Computed values

[PET-MAD-S 1.6 (machine-learned potential)] copper oxide (Cu2O) in Imma (remark: doubtful: it relaxed to a cell whose proportions differ from the given one's by over 8%): volume = 13.2 Å³ per atom [lab value: Cu2O (Pn-3m): volume 12.96 Å³/atom (diffraction)]
[GW (G₀W₀@HSE06)] WO3 in R-3c, on the lattice of IrO3: calculated band gap = 2.76 eV [lab value: WO3 (P21/c): band gap 2.7 eV (n-type)]
[HSE06] lanthanum yttrium oxide (LaYO3) in P-6m2: lattice constant a = 6.136 Å, lattice constant c = 3.136 Å, density = 4.478 g/cm³, mean distance to the nearest neighbour = 2.331 Å, shortest distance from Y to its first shell of neighbours = 2.307 Å, longest distance from Y to its first shell of neighbours = 2.307 Å
[r2SCAN] Ca2LaTaO6 in R-3: elastic Debye temperature = 458.1 K
[TM] Ti-Mo-Co-Pt compound TiMoCo3Pt3 in P-4m2: calculated band gap = 0.00 eV
[PBEsol] potassium cobalt selenide (KCoSe2) in C2/c (remark: not the ground state): volume = 23.9 Å³ per atom
[PBEsol] Cd-Ag compound CdAg3 in Cmcm: volume = 17.3 Å³ per atom
[PBEsol] NbNi2Al in P4/mmm, on the lattice of NbPd2Al: elastic constant C13 = 64.49 GPa, elastic constant C33 = 119.2 GPa, elastic constant C44 = 75.33 GPa, Poisson's ratio (Hill average) = 0.257, longitudinal speed of sound in a polycrystal = 4.892 km/s, transverse speed of sound in a polycrystal = 2.800 km/s